formula	symmetry	case	experimental value	method	remark	computed bandgap [eV]
CLi	I4_1/acd, no. 142	-	-	PBEsol	-	3.21
As2In3Sb	P1, no. 1	(010) biaxial strain, ε = +1.5%	-	PBEsol	doubtful: it relaxed to a cell whose proportions differ from the given one's by over 8%	0.00
ordered Sc0.25Al0.25Ga0.5N	R3m, no. 160	-	-	PW91	-	1.28
O4SiZr	F-43m, no. 216	keeping the TiSiO4 lattice	unstrained O4SiZr (I41/amd): band gap = 7.1 eV (estimate from synchrotron-excited luminescence spectra)	HSE06	-	6.55
CTa	Fm-3m, no. 225	keeping the ZrC lattice	-	SCAN	-	0.00
spinel Cr2CuS4	-	P = 1.5 GPa	Cr2CuS4 (spinel, Fd-3m) at ambient pressure: band gap = 0 eV (metallic, no gap)	r²SCAN	-	0.00
B2Ga2N3P	P3m1, no. 156	-	-	GW (G0W0@PBE)	-	2.00
ordered NiSn0.5Si0.5	Pmm2, no. 25	keeping the Ni2GeSi lattice	-	PW91	-	0.00
C4MoTaZr2	C2/m, no. 12	(100) biaxial strain, ε = +3%	-	r²SCAN	-	0.00
CoAl	C2/m	spins ferromagnetic	CoAl (Pm-3m): band gap = 0 eV (metallic, no gap)	LDA (VWN)	-	0.00
W2V2Se3Te5	P3m1	-	-	rev-vdW-DF2	-	0.00
Co4NiRu5	P4/mmm, no. 123	-	-	RPBE	-	0.00